Relaxed structures from a DFT study of interstitial Co in La2O3 (P-3m1)

They can include metastable forms and reference structures, such as a clean host or a free molecule. Learned potentials proposed many of the starting structures, and made any amorphous part.

A periodic cell (CoLa24O36, charge +3, net moment 2 μB), relaxed in HSE06:
61
Lattice="7.8705 0 -6.1266 -3.9353 6.8161 -6.1266 3.9353 6.8161 6.1266" pbc="T T T"
Co 3.918 6.824 -9.185
O 5.431 6.004 -8.361
O 3.961 8.618 -8.318
O 2.041 5.706 -8.179
La 3.863 4.469 -7.363
La 1.825 7.934 -7.39
La 6.063 8.051 -7.406
O 7.786 6.724 -6.216
O 1.992 10.139 -6.194
O 2.037 3.368 -6.054
O 5.888 3.417 -6.122
O -0.015 6.823 -6.122
O 5.887 10.232 -6.121
O 3.88 6.765 -5.832
La 7.911 2.364 -4.881
La -1.857 5.715 -4.854
La 5.711 12.415 -4.839
La 3.933 2.227 -4.56
La 2.003 5.681 -4.524
La 5.869 5.705 -4.535
La 3.905 9.017 -4.545
La -0.057 9.082 -4.527
La 7.89 9.256 -4.52
O -2.072 7.944 -4.066
O 5.973 7.994 -3.95
O 3.894 11.338 -3.972
O 6.341 0.83 -3.884
O 3.948 4.488 -3.894
O 7.841 4.458 -3.919
O -0.064 4.619 -3.907
O 1.911 7.965 -3.903
O 7.812 11.846 -3.928
O 3.968 2.214 -2.209
O -0.043 2.343 -2.223
O 9.737 5.656 -2.165
O 7.868 9.191 -2.198
O 1.993 12.499 -2.215
O 1.965 5.679 -2.139
O 5.94 5.669 -2.103
O 0.012 9.128 -2.145
O 3.947 9.088 -2.124
La 1.9 1.151 -1.593
La 7.819 4.393 -1.598
La -0.029 4.604 -1.557
La 9.841 7.945 -1.582
La 0 11.447 -1.571
La 3.962 11.383 -1.589
La 3.922 4.521 -1.486
La 1.988 7.948 -1.48
La 5.915 7.951 -1.497
O 1.865 3.466 -0.065
O 3.92 6.825 0.004
O 7.923 6.925 0.099
O 1.914 10.326 0.076
La 1.925 5.697 1.506
La 5.852 5.7 1.489
La 3.916 9.128 1.496
O 3.893 4.562 2.134
O 1.898 7.979 2.113
O 5.874 7.97 2.149
O 3.959 6.884 5.842

A periodic cell (CoLa24O36, charge +3, net moment 4 μB), relaxed in HSE06 with forces of up to 0.13 eV/Å left:
61
Lattice="7.8705 0 -6.1266 -3.9353 6.8161 -6.1266 3.9353 6.8161 6.1266" pbc="T T T"
Co 3.911 6.822 -9.183
O 5.324 6.008 -8.329
O 2.156 5.761 -8.235
O 3.929 8.857 -8.203
La 6.016 8.101 -7.381
La 3.852 4.392 -7.348
La 1.872 7.976 -7.33
O 7.769 6.765 -6.228
O 1.973 3.413 -6.106
O 5.889 3.416 -6.122
O -0.015 6.823 -6.121
O 1.9 10.172 -6.134
O 5.885 10.23 -6.122
O 3.849 6.814 -5.808
La 7.924 2.438 -4.893
La -1.905 5.674 -4.908
La 5.757 12.364 -4.87
La 3.956 2.199 -4.556
La 1.983 5.693 -4.513
La 5.846 5.718 -4.546
La 3.889 9.023 -4.534
La -0.098 9.08 -4.519
La 7.885 9.23 -4.513
O 7.85 4.525 -3.957
O -2.183 7.893 -4.007
O 3.929 11.341 -3.966
O 7.84 11.604 -4.048
O 6.441 0.826 -3.921
O 3.923 4.469 -3.926
O -0.104 4.642 -3.888
O 1.882 7.973 -3.895
O 5.946 7.994 -3.942
O 4.008 2.19 -2.226
O -0.018 2.362 -2.192
O 9.766 5.655 -2.172
O 7.862 9.123 -2.16
O 2.023 12.491 -2.223
O 1.951 5.67 -2.124
O 5.904 5.663 -2.123
O -0.022 9.126 -2.149
O 3.936 9.091 -2.14
La 1.921 1.139 -1.603
La 7.824 4.417 -1.606
La -0.048 4.631 -1.558
La 9.864 7.931 -1.573
La 0.018 11.442 -1.583
La 4.003 11.386 -1.596
La 3.921 4.508 -1.492
La 5.884 7.931 -1.494
La 1.968 7.969 -1.474
O 1.927 3.423 -0.015
O 3.921 6.825 0.005
O 2.006 10.295 0.015
O 7.937 6.884 0.109
La 1.956 5.717 1.503
La 5.873 5.681 1.485
La 3.919 9.141 1.502
O 3.903 4.559 2.15
O 1.935 7.985 2.132
O 5.89 7.979 2.133
O 3.993 6.836 5.82

A periodic cell (CoLa24O36, charge -3), relaxed in HSE06 with forces of up to 0.12 eV/Å left:
61
Lattice="7.8705 0 -6.1266 -3.9353 6.8161 -6.1266 3.9353 6.8161 6.1266" pbc="T T T"
O 5.913 5.725 -8.351
O 2.043 5.789 -8.339
O 3.964 9.068 -8.34
La 1.933 8.002 -7.71
La 3.942 4.638 -7.616
La 5.898 7.947 -7.638
O 2.039 3.815 -6.215
O 4.046 6.864 -6.122
O 7.779 6.906 -6.086
O 2.133 10.063 -6.065
O 5.919 10.066 -6.087
O 7.767 13.409 -6.12
O 5.986 3.727 -6.002
O 0.09 6.631 -5.979
La 4.095 2.46 -5.001
La 7.913 2.419 -4.586
La -1.977 5.579 -4.592
La 1.928 5.603 -4.551
La 0.088 9.015 -4.641
La 5.884 12.566 -4.577
La 5.935 5.748 -4.513
La 3.951 9.056 -4.538
La 7.849 9.071 -4.525
O 5.978 1.281 -4.063
O -1.972 7.927 -4.132
O -0.074 4.445 -3.89
O 4.016 4.606 -3.907
O 2.013 7.928 -3.897
O 3.997 11.3 -3.872
O 7.85 11.31 -3.869
O 7.846 4.608 -3.837
O 5.918 7.985 -3.778
Co 2.817 1.624 -3.259
O 9.843 5.483 -2.169
O 1.882 5.704 -2.162
O -0.028 9.007 -2.231
O 5.853 5.679 -1.989
O 3.938 9.088 -2.011
O 1.982 12.308 -1.951
O -0.154 2.265 -1.877
O 7.881 9.077 -1.798
O 3.86 2.256 -1.72
La -0.026 4.535 -1.456
La 3.797 4.552 -1.502
La 9.84 7.713 -1.485
La -0.004 11.258 -1.495
La 4.061 11.407 -1.457
La 7.83 4.505 -1.41
La 1.953 7.95 -1.424
La 5.841 7.914 -1.32
La 1.797 0.981 -1.196
O 8.144 6.538 -0.061
O 3.636 6.713 -0.04
O 1.84 3.6 0.128
O 1.787 10.082 0.137
O 5.945 7.973 1.142
La 2.061 5.636 1.577
La 5.975 5.714 1.733
La 3.941 8.973 1.768
O 4.03 4.423 2.154
O 1.86 7.91 2.302

A periodic cell (CoLa24O36, charge +2, net moment 1 μB), relaxed in HSE06 with forces of up to 0.12 eV/Å left:
61
Lattice="7.8705 0 -6.1266 -3.9353 6.8161 -6.1266 3.9353 6.8161 6.1266" pbc="T T T"
Co 3.919 6.824 -9.186
O 5.576 5.907 -8.344
O 3.955 8.705 -8.324
O 2.018 5.708 -8.211
La 1.851 7.946 -7.451
La 6.031 8.026 -7.467
La 3.881 4.489 -7.427
O 7.805 6.755 -6.196
O 2.001 10.166 -6.194
O 1.994 3.393 -6.102
O 5.886 3.417 -6.121
O -0.015 6.825 -6.122
O 5.887 10.231 -6.121
O 3.896 6.774 -5.866
La 7.893 2.344 -4.818
La -1.883 5.703 -4.794
La 5.744 12.439 -4.777
La 3.982 2.216 -4.552
La 3.907 9.029 -4.555
La -0.06 9.083 -4.555
La 1.998 5.679 -4.545
La 5.866 5.712 -4.545
La 7.887 9.241 -4.539
O -2.049 7.942 -4.034
O 3.898 11.34 -3.957
O 6.198 0.926 -3.901
O 3.943 4.49 -3.905
O 7.835 4.476 -3.922
O -0.05 4.597 -3.927
O 1.917 7.96 -3.914
O 5.958 7.995 -3.939
O 7.819 11.76 -3.921
O 3.954 2.236 -2.191
O -0.04 2.342 -2.211
O 9.752 5.653 -2.177
O 0.007 9.125 -2.16
O 7.875 9.173 -2.196
O 1.987 12.505 -2.202
O 1.945 5.676 -2.142
O 5.924 5.676 -2.116
O 3.935 9.085 -2.129
La 1.906 1.153 -1.572
La 7.823 4.406 -1.579
La -0.078 4.616 -1.566
La 9.843 7.936 -1.573
La -0.003 11.435 -1.561
La 3.964 11.382 -1.562
La 3.913 4.533 -1.49
La 1.973 7.95 -1.488
La 5.916 7.962 -1.492
O 1.911 3.441 -0.016
O 3.921 6.823 0.006
O 7.903 6.893 0.077
O 1.902 10.298 0.076
La 1.923 5.687 1.502
La 5.867 5.697 1.499
La 3.927 9.116 1.5
O 3.903 4.564 2.139
O 1.916 7.973 2.124
O 5.894 7.972 2.152
O 3.943 6.876 5.875

A periodic cell (CoLa24O36, charge +2, net moment 3 μB), relaxed in HSE06:
61
Lattice="7.8705 0 -6.1266 -3.9353 6.8161 -6.1266 3.9353 6.8161 6.1266" pbc="T T T"
Co 3.919 6.824 -9.185
O 2.139 5.788 -8.267
O 5.667 5.823 -8.297
O 3.927 8.83 -8.271
La 3.921 4.438 -7.438
La 1.841 8.013 -7.446
La 6.006 8.013 -7.443
O 7.83 6.797 -6.179
O 2.01 3.4 -6.135
O 5.888 3.416 -6.122
O -0.016 6.824 -6.122
O 5.887 10.233 -6.122
O 3.922 6.799 -5.905
La 7.854 2.393 -4.806
La -1.872 5.635 -4.797
La 5.768 12.452 -4.801
La 3.979 2.209 -4.551
La 2.014 5.686 -4.559
La 3.897 9.05 -4.559
La 5.868 5.727 -4.548
La -0.109 9.061 -4.541
La 7.881 9.219 -4.548
O -2.17 7.861 -3.977
O 7.848 11.635 -3.973
O 6.108 1.009 -3.946
O 3.946 4.499 -3.917
O 7.836 4.521 -3.926
O -0.014 4.58 -3.943
O 1.899 7.976 -3.929
O 5.932 8.003 -3.941
O 3.933 11.359 -3.948
O -0.042 2.335 -2.2
O 3.918 2.253 -2.174
O 9.777 5.646 -2.177
O -0.029 9.106 -2.17
O 7.874 9.126 -2.191
O 2.005 12.489 -2.188
O 1.947 5.697 -2.149
O 5.903 5.677 -2.126
O 3.932 9.112 -2.137
La 1.89 1.146 -1.558
La 7.829 4.429 -1.569
La -0.075 4.625 -1.566
La 9.843 7.922 -1.569
La 0.007 11.415 -1.558
La 4.013 11.404 -1.577
La 3.903 4.547 -1.49
La 1.965 7.971 -1.491
La 5.907 7.953 -1.492
O 1.893 3.433 0.017
O 5.894 3.379 -0.042
O 3.919 6.825 0.004
O 7.88 6.852 0.061
O 1.945 10.271 0.051
La 1.932 5.695 1.501
La 5.873 5.68 1.5
La 3.935 9.102 1.499
O 3.907 4.537 2.146
O 1.936 7.971 2.136
O 5.891 7.953 2.159
O 3.918 6.849 5.915

A periodic cell (CoLa24O36, charge +4, net moment 3 μB), relaxed in HSE06 with forces of up to 0.12 eV/Å left:
61
Lattice="7.8705 0 -6.1266 -3.9353 6.8161 -6.1266 3.9353 6.8161 6.1266" pbc="T T T"
Co 3.623 6.634 -9.142
O 5.171 5.944 -8.43
O 3.814 8.538 -8.381
O 2.384 5.877 -8.111
La 5.981 7.983 -7.497
La 3.99 4.364 -7.086
La 1.882 8.033 -7.097
O 1.907 3.548 -6.179
O 0.055 6.669 -6.16
O 7.69 6.659 -6.246
O 5.97 3.275 -6.124
O 5.817 10.069 -6.133
O 4.047 6.855 -5.761
La 5.72 12.384 -5.252
La 7.941 2.292 -4.83
La -1.878 5.695 -4.809
La 1.996 5.657 -4.485
La 5.916 5.778 -4.501
La -0.059 9.117 -4.491
La 4.001 9.057 -4.491
La 7.866 9.298 -4.485
La 4.109 2.101 -4.412
O 6.258 0.681 -3.998
O 3.982 4.42 -3.98
O -2.003 7.939 -4.045
O 1.921 7.98 -3.996
O 4.057 11.429 -3.996
O 7.637 11.83 -4.006
O 7.885 4.435 -3.926
O -0.067 4.627 -3.825
O 6.019 8.017 -3.818
O 2.061 12.479 -2.26
O 0.009 2.299 -2.242
O 0.016 9.112 -2.155
O 4.062 2.205 -2.084
O 2.015 5.697 -2.127
O 5.945 5.679 -2.103
O 3.919 9.137 -2.098
O 7.913 9.236 -2.142
O 9.758 5.627 -2.016
La 1.944 1.123 -1.591
La 7.787 4.348 -1.648
La 9.872 7.986 -1.614
La 0.104 11.419 -1.587
La 4.089 11.441 -1.627
La 0.07 4.544 -1.482
La 3.956 4.546 -1.483
La 1.99 7.972 -1.486
La 5.935 7.98 -1.434
O 1.885 3.467 -0.065
O 5.999 3.434 -0.042
O 3.933 6.845 0.028
O 7.856 6.971 0.073
O 1.84 10.349 0.116
La 1.958 5.699 1.535
La 5.923 5.712 1.478
La 3.933 9.136 1.504
O 3.916 4.581 2.148
O 1.89 7.975 2.114
O 5.951 8.021 2.141
O 4.069 6.863 5.861

A periodic cell (CoLa24O36, charge +4, net moment 3 μB), relaxed in HSE06 with forces of up to 0.25 eV/Å left:
61
Lattice="7.8705 0 -6.1266 -3.9353 6.8161 -6.1266 3.9353 6.8161 6.1266" pbc="T T T"
Co 5.968 9.295 -8.561
O 4.241 9.066 -8.375
O 1.954 5.736 -8.346
O 5.865 5.664 -8.291
La 3.85 4.494 -7.677
La 2.024 7.981 -7.686
La 5.878 7.382 -6.83
O 5.986 9.946 -6.843
O 3.796 6.7 -6.145
O -3.767 6.864 -6.074
O -0.008 6.9 -6.068
O 2.104 10.098 -6.139
O 5.943 3.441 -6.02
La 7.826 2.341 -4.844
La 0.158 9.134 -4.841
La 3.944 2.292 -4.603
La -1.967 5.743 -4.57
La 1.939 5.7 -4.624
La 7.992 9.099 -4.593
La 5.947 12.646 -4.585
La 3.846 9.081 -4.542
La 5.923 5.467 -4.38
O 5.914 7.899 -4.276
O 4.053 11.349 -4.091
O -0.045 4.538 -4.018
O 7.836 11.36 -4.036
O 5.977 1.218 -3.943
O 3.898 4.525 -3.889
O 1.941 7.985 -3.898
O -1.914 8.266 -3.854
O 7.918 4.5 -3.812
O -0.179 9.149 -2.321
O 2.09 12.526 -2.25
O 0.012 2.254 -2.171
O 1.95 5.694 -2.221
O 3.953 9.101 -2.195
O 7.852 9.062 -2.226
O 3.993 2.287 -2.134
O 5.902 5.683 -2.073
O 9.917 5.698 -2.103
La 2.023 1.156 -1.571
La 0.036 4.52 -1.585
La 9.831 7.961 -1.559
La 3.855 4.585 -1.496
La 2 7.922 -1.495
La 5.884 7.988 -1.496
La 3.986 11.363 -1.532
La 0.172 11.495 -1.523
La 7.891 4.669 -1.408
O 3.857 6.893 -0.083
O 1.873 10.225 -0.086
O 5.936 10.225 -0.095
O 1.958 3.444 -0.044
O 0.113 6.692 -0.023
O 7.922 6.829 -0.036
La 2.003 5.652 1.544
La 5.973 5.712 1.488
La 3.948 9.074 1.502
O 4.028 4.564 2.114
O 5.925 7.97 2.111
O 1.984 7.942 2.168

A periodic cell (CoLa24O36, charge +5, net moment 4 μB), relaxed in HSE06 with forces of up to 0.11 eV/Å left:
61
Lattice="7.8705 0 -6.1266 -3.9353 6.8161 -6.1266 3.9353 6.8161 6.1266" pbc="T T T"
Co 5.464 9.512 -9.356
O 1.979 5.691 -8.272
O 5.918 5.984 -8.35
O 4.344 9.069 -8.067
La 2.094 7.953 -7.729
La 3.977 4.603 -7.594
La 5.937 7.749 -6.868
O 7.792 13.46 -6.157
O 5.886 3.664 -6.12
O 3.864 6.825 -6.113
O 0.128 6.918 -6.09
O 2.112 10.088 -6.117
O 2.032 3.43 -6.002
O 6.052 10.326 -5.94
La 7.498 2.111 -5.422
La 0.305 9.071 -4.841
O -2.077 8.511 -4.698
La 3.901 2.32 -4.596
La 2.014 5.678 -4.61
La -1.989 5.892 -4.564
La 7.932 9.237 -4.542
La 5.968 12.463 -4.53
La 6.083 5.507 -4.436
La 3.957 9.074 -4.423
O -0.113 4.578 -4.064
O 5.964 7.847 -4.093
O 5.981 1.205 -4.019
O 8.283 3.861 -3.913
O 4.043 4.592 -3.921
O 3.944 11.348 -3.927
O 8.016 11.447 -3.862
O 1.954 7.985 -3.734
O -0.909 9.109 -2.485
O 9.767 5.573 -2.271
O 4.01 2.277 -2.159
O 2.019 5.585 -2.166
O 7.879 9.119 -2.153
O 6.122 5.599 -2.134
O 4.036 9.071 -2.066
O 2.01 12.512 -2.115
O -0.042 2.252 -1.98
La -0.059 4.661 -1.663
La 9.73 7.792 -1.709
La 4.059 4.569 -1.575
La 2.076 1.125 -1.55
La 5.991 7.926 -1.486
La 0.017 11.369 -1.486
La 3.981 11.376 -1.471
La 2.127 7.869 -1.379
La 7.95 4.575 -1.121
O 2.015 3.649 -0.249
O 1.674 10.006 -0.226
O 0.069 6.555 0.045
O 3.941 6.803 -0.045
O 7.919 6.79 -0.033
La 2.087 5.687 1.448
La 5.937 5.693 1.615
La 3.997 9.111 1.561
O 4.008 4.487 2.117
O 2.019 7.932 2.11
O 5.907 7.972 2.212

A periodic cell (CoLa24O36, charge +4, net moment 5 μB), relaxed in DD-RSH-CAM with forces of up to 0.12 eV/Å left:
61
Lattice="7.8705 0 -6.1266 -3.9353 6.8161 -6.1266 3.9353 6.8161 6.1266" pbc="T T T"
Co 5.438 9.443 -9.263
O 1.999 5.697 -8.27
O 5.971 5.881 -8.3
O 4.298 8.936 -8.044
La 2.06 7.958 -7.75
La 3.992 4.57 -7.597
La 5.976 7.667 -6.869
O 7.766 13.474 -6.165
O 2.036 3.403 -6.077
O 5.86 3.598 -6.057
O 3.934 6.744 -6.094
O 0.13 6.988 -6.121
O 2.11 10.089 -6.105
O 5.958 10.325 -5.885
La 7.57 2.126 -5.432
La 0.204 9.138 -4.852
La 3.926 2.325 -4.626
La 2.011 5.757 -4.646
La -1.973 5.791 -4.539
La 3.956 9.117 -4.479
La 7.922 9.212 -4.548
La 5.975 12.467 -4.54
La 6.008 5.476 -4.424
O -2.195 8.226 -4.382
O 6.001 1.212 -4.057
O -0.042 4.558 -4.054
O 5.966 7.826 -4.123
O 3.979 4.575 -3.936
O 3.945 11.377 -3.9
O 7.998 11.415 -3.859
O 8.345 3.903 -3.849
O 1.926 8.084 -3.803
O -0.852 9.284 -2.387
O 2.012 5.742 -2.289
O 4.03 2.277 -2.223
O 9.781 5.582 -2.248
O 7.87 9.085 -2.174
O 6.076 5.59 -2.145
O 4.034 9.095 -2.119
O 2.034 12.549 -2.109
O -0.041 2.25 -1.976
La 9.74 7.788 -1.714
La 2.102 1.191 -1.554
La 0.097 4.64 -1.634
La 3.916 4.571 -1.562
La 5.958 7.918 -1.507
La 0.043 11.431 -1.49
La 3.996 11.386 -1.484
La 2.109 7.941 -1.441
La 7.915 4.583 -1.167
O 2.111 3.593 -0.242
O 1.725 10.086 -0.155
O 7.891 6.736 -0.053
O 3.897 6.855 -0.093
O 0.118 6.578 0.013
La 2.073 5.639 1.42
La 3.984 9.099 1.539
La 5.957 5.718 1.621
O 4.036 4.555 2.122
O 2.009 7.928 2.113
O 5.906 7.996 2.2

A periodic cell (CoLa24O36, charge +3), relaxed in DD-RSH-CAM:
61
Lattice="7.8705 0 -6.1266 -3.9353 6.8161 -6.1266 3.9353 6.8161 6.1266" pbc="T T T"
Co 3.918 6.822 -9.185
O 5.453 5.938 -8.254
O 3.918 8.594 -8.254
O 2.388 5.938 -8.244
La 3.924 4.444 -7.319
La 1.857 8.018 -7.324
La 5.978 8.012 -7.321
O 1.925 3.497 -6.162
O 7.79 6.743 -6.17
O 2.056 10.22 -6.173
O 5.897 3.422 -6.13
O -0.017 6.825 -6.123
O 5.887 10.23 -6.121
O 3.925 6.829 -5.715
La 7.854 2.388 -4.918
La -1.893 5.633 -4.923
La 5.794 12.453 -4.93
La 4.026 2.18 -4.509
La 2.003 5.693 -4.503
La 5.861 5.734 -4.502
La -0.167 9.042 -4.505
La 3.898 9.052 -4.502
La 7.884 9.251 -4.508
O 6.322 0.888 -3.992
O -2.417 7.709 -3.994
O 7.851 11.872 -3.993
O 3.934 4.462 -3.911
O 7.839 4.462 -3.924
O -0.086 4.612 -3.931
O 1.866 7.995 -3.906
O 5.96 8.02 -3.904
O 4.01 11.402 -3.927
O 3.987 2.222 -2.193
O -0.029 2.373 -2.215
O 9.752 5.632 -2.207
O -0.105 9.063 -2.19
O 7.874 9.19 -2.19
O 2.041 12.468 -2.208
O 1.931 5.67 -2.114
O 5.917 5.679 -2.111
O 3.913 9.131 -2.107
La 1.898 1.142 -1.612
La 7.825 4.4 -1.608
La -0.133 4.654 -1.61
La 9.852 7.921 -1.617
La 0.009 11.41 -1.615
La 4.071 11.425 -1.614
La 3.914 4.533 -1.486
La 1.935 7.977 -1.481
La 5.913 7.965 -1.481
O 3.919 6.821 0.005
O 1.988 3.322 0.052
O 7.913 6.905 0.053
O 1.841 10.245 0.058
La 1.929 5.685 1.492
La 5.902 5.669 1.492
La 3.927 9.116 1.492
O 3.924 4.52 2.121
O 1.922 7.969 2.121
O 5.909 7.976 2.123
O 3.919 6.826 5.724

A periodic cell (CoLa24O36, charge +3, net moment 4 μB), relaxed in DD-RSH-CAM:
61
Lattice="7.8705 0 -6.1266 -3.9353 6.8161 -6.1266 3.9353 6.8161 6.1266" pbc="T T T"
Co 3.917 6.822 -9.186
O 2.325 5.905 -8.212
O 5.501 5.908 -8.224
O 3.922 8.646 -8.226
La 3.915 4.424 -7.274
La 1.84 8.027 -7.279
La 6.005 8.021 -7.281
O 1.915 3.478 -6.163
O 7.813 6.751 -6.169
O 5.892 3.418 -6.125
O -0.015 6.826 -6.122
O 5.887 10.23 -6.122
O 3.924 6.826 -5.712
La 7.861 2.407 -4.963
La -1.87 5.623 -4.967
La 5.767 12.444 -4.971
La 4.049 2.157 -4.495
La 2.004 5.69 -4.503
La 5.863 5.733 -4.503
La -0.192 9.04 -4.494
La 3.896 9.051 -4.504
La 7.896 9.277 -4.495
O 6.272 0.92 -4.021
O -2.354 7.742 -4.027
O 7.849 11.821 -4.023
O 3.935 4.453 -3.921
O 7.84 4.46 -3.942
O -0.085 4.611 -3.946
O 1.86 7.997 -3.92
O 5.968 8.022 -3.918
O 4.004 11.4 -3.947
O 3.989 2.223 -2.174
O -0.029 2.38 -2.202
O 9.742 5.627 -2.194
O -0.099 9.067 -2.172
O 7.871 9.191 -2.173
O 2.046 12.466 -2.196
O 1.929 5.676 -2.124
O 5.909 5.676 -2.122
O 3.919 9.125 -2.121
La 1.9 1.144 -1.613
La 7.812 4.373 -1.622
La -0.15 4.675 -1.623
La 9.85 7.919 -1.616
La 0.01 11.414 -1.613
La 4.097 11.426 -1.625
La 3.904 4.536 -1.485
La 1.944 7.982 -1.485
La 5.912 7.958 -1.485
O 5.973 3.416 -0.046
O 3.919 6.822 0.005
O 1.991 3.346 0.051
O 7.893 6.898 0.051
O 1.862 10.232 0.056
La 1.929 5.692 1.496
La 5.893 5.666 1.495
La 3.935 9.114 1.494
O 3.919 4.526 2.134
O 1.929 7.972 2.132
O 5.909 7.971 2.134
O 3.92 6.828 5.721

A periodic cell (CoLa24O36, charge +2, net moment 3 μB), relaxed in DD-RSH-CAM:
61
Lattice="7.8705 0 -6.1266 -3.9353 6.8161 -6.1266 3.9353 6.8161 6.1266" pbc="T T T"
Co 3.919 6.824 -9.185
O 2.156 5.798 -8.286
O 5.676 5.816 -8.294
O 3.917 8.855 -8.282
La 1.845 8.015 -7.452
La 5.992 8.02 -7.452
La 3.922 4.435 -7.448
O 1.987 3.433 -6.155
O 7.822 6.816 -6.174
O 5.888 3.417 -6.122
O -0.015 6.824 -6.121
O 5.887 10.232 -6.121
O 3.919 6.815 -5.933
La 7.852 2.397 -4.796
La -1.877 5.635 -4.792
La 5.782 12.445 -4.792
La 2.002 5.691 -4.552
La 3.901 9.052 -4.553
La 3.987 2.207 -4.542
La 5.862 5.724 -4.55
La -0.11 9.07 -4.538
La 7.881 9.202 -4.541
O 6.098 1.017 -3.951
O -2.187 7.851 -3.958
O 7.857 11.61 -3.963
O 3.936 4.501 -3.926
O 7.837 4.531 -3.937
O -0.019 4.579 -3.942
O 1.902 7.975 -3.93
O 5.928 7.997 -3.935
O 3.94 11.359 -3.943
O -0.033 2.332 -2.191
O 3.923 2.255 -2.176
O 9.783 5.652 -2.181
O -0.036 9.105 -2.173
O 7.873 9.117 -2.18
O 2.002 12.49 -2.186
O 1.944 5.69 -2.144
O 5.896 5.678 -2.136
O 3.928 9.107 -2.141
La 1.902 1.142 -1.566
La 7.828 4.447 -1.577
La -0.083 4.627 -1.576
La 9.849 7.924 -1.568
La 0.004 11.412 -1.564
La 4.014 11.394 -1.579
La 3.908 4.549 -1.497
La 1.959 7.97 -1.498
La 5.897 7.951 -1.498
O 1.918 3.401 0.038
O 5.895 3.38 -0.037
O 3.92 6.824 0.006
O 1.945 10.269 0.045
O 7.886 6.832 0.055
La 1.941 5.697 1.508
La 5.88 5.679 1.508
La 3.932 9.1 1.507
O 1.943 7.97 2.145
O 3.911 4.542 2.15
O 5.896 7.959 2.153
O 3.921 6.835 5.943

A periodic cell (CoLa24O36, charge +1, net moment 2 μB), relaxed in DD-RSH-CAM:
61
Lattice="7.8705 0 -6.1266 -3.9353 6.8161 -6.1266 3.9353 6.8161 6.1266" pbc="T T T"
Co 3.947 6.811 -9.189
O 2.096 5.753 -8.296
O 5.787 5.755 -8.292
O 3.933 8.947 -8.296
La 3.941 4.462 -7.532
La 1.895 7.996 -7.537
La 5.974 7.997 -7.531
O 1.989 3.429 -6.161
O 7.848 6.829 -6.158
O 5.904 3.414 -6.13
O 0.004 6.817 -6.127
O 5.904 10.226 -6.128
O 3.94 6.819 -5.923
La 7.867 2.355 -4.722
La -1.892 5.64 -4.726
La 5.836 12.457 -4.723
La 3.982 2.228 -4.568
La 2.01 5.692 -4.572
La 5.874 5.715 -4.573
La 3.923 9.048 -4.572
La -0.067 9.07 -4.569
La 7.89 9.157 -4.569
O 6.013 1.071 -3.969
O -2.091 7.882 -3.966
O 7.877 11.504 -3.963
O 3.943 4.506 -3.932
O 7.854 4.537 -3.947
O 0.002 4.563 -3.949
O 1.929 7.968 -3.932
O 5.935 7.982 -3.931
O 3.954 11.353 -3.945
O -0.008 2.313 -2.199
O 3.931 2.258 -2.18
O 1.963 5.686 -2.151
O 5.902 5.677 -2.154
O 9.809 5.653 -2.2
O -0.015 9.099 -2.184
O 3.941 9.094 -2.151
O 7.888 9.098 -2.182
O 2.008 12.484 -2.194
La 1.924 1.129 -1.558
La 7.853 4.481 -1.56
La -0.05 4.593 -1.561
La 9.868 7.919 -1.558
La 0.013 11.401 -1.559
La 4.007 11.381 -1.561
La 3.925 4.543 -1.507
La 5.914 7.947 -1.507
La 1.97 7.966 -1.507
O 1.947 3.393 0.03
O 5.913 3.387 -0.037
O 3.937 6.819 -0.002
O 7.891 6.802 0.024
O 1.962 10.247 0.033
La 1.957 5.688 1.503
La 5.904 5.669 1.505
La 3.946 9.094 1.504
O 3.931 4.542 2.147
O 5.908 7.949 2.149
O 1.968 7.958 2.149
O 3.928 6.818 5.921

A periodic cell (CoLa24O36, net moment 1 μB), relaxed in DD-RSH-CAM with forces of up to 0.10 eV/Å left:
61
Lattice="7.8705 0 -6.1266 -3.9353 6.8161 -6.1266 3.9353 6.8161 6.1266" pbc="T T T"
O 1.998 5.629 -8.338
O 5.915 5.644 -8.295
O 3.923 9.062 -8.303
La 5.86 7.914 -7.65
La 3.949 4.507 -7.649
La 2.011 7.849 -7.644
O 5.935 3.373 -6.176
O 0.032 6.699 -6.124
O 3.893 6.772 -6.127
O 7.701 6.858 -6.119
O 5.855 10.246 -6.098
La -0.113 9.139 -4.661
La 3.934 2.161 -4.647
La 7.852 2.234 -4.623
La -1.938 5.639 -4.595
La 1.992 5.704 -4.572
La 5.888 5.683 -4.636
La 3.928 9.12 -4.62
La 7.857 9.071 -4.625
La 5.915 12.457 -4.631
O 5.928 1.086 -3.977
O 3.952 4.45 -4.005
O 7.839 4.505 -3.97
O -1.997 7.884 -3.984
O 1.888 8.032 -4.019
O 5.867 7.96 -3.986
O 7.894 11.338 -3.974
O 3.942 11.369 -3.975
O 0.059 4.579 -3.891
O -0.197 9.19 -2.254
O 3.981 2.076 -2.185
O 0.002 2.294 -2.154
O 5.926 5.657 -2.226
O 3.9 9.133 -2.223
O 7.882 9.089 -2.204
O 1.956 12.466 -2.165
O 2.062 5.746 -2.097
O 9.767 5.7 -2.135
La 4.127 4.249 -1.651
La 1.792 8.281 -1.651
La 5.913 7.973 -1.568
La 1.941 1.095 -1.481
La 7.843 4.511 -1.509
La 0.031 4.55 -1.491
La 9.847 7.988 -1.524
La -0.054 11.448 -1.524
La 3.96 11.381 -1.523
Co 3.213 6.414 -0.764
O 5.896 3.399 -0.112
O 1.883 10.227 -0.076
O 1.947 3.236 0.011
O 7.854 6.863 0.035
O 5.896 10.231 -0.02
O 4.493 7.159 0.224
La 1.865 5.672 1.61
La 5.905 5.724 1.552
La 3.996 9.091 1.564
O 3.885 4.601 2.154
O 1.975 7.951 2.177
O 5.938 7.983 2.308
O 3.909 6.783 6.067
